First-principles data

Within r2SCAN, chalcopyrite ZnGeAs2 (remark: without LO-TO splitting) is found to have a highest optical phonon frequency at Γ of 272 cm⁻¹. Measurements on it find a highest zone-centre phonon of 276 cm⁻¹ (room-temperature micro-Raman).